Computed values

## orthorhombic NiO3Te in Pnma
r²SCAN+U results
maximum local magnetic moment: 1.70 Bohr magnetons
saturation magnetization: 0.00 T
energy by which FM order is favored over the best competing order: -24 meV per magnetic atom
observed: ordered moment 1.88 μB (for Ni, along b, 2.5 K, neutron powder diffraction)

## monoclinic NaNi3O6 in C2/m
r²SCAN+U+rVV10 results
remark: the magnetic order is undecided
maximum local magnetic moment: 0.92 Bohr magnetons
saturation magnetization: 0.10 T
energy by which FM order is favored over the best competing order: -0.1 meV per magnetic atom

## tetragonal CaCrO6SrTi in P42/n
r²SCAN+U results
maximum local magnetic moment: 1.69 Bohr magnetons
saturation magnetization: 0.21 T
energy by which FM order is favored over the best competing order: 1 meV per magnetic atom

## LiMn2Ga in Fm-3m
r²SCAN results
maximum local magnetic moment: 3.96 Bohr magnetons
saturation magnetization: 0.00 T
absolute value of the spin polarization at EF: 0.00 %
energy by which FM order is favored over the best competing order: -169 meV per magnetic atom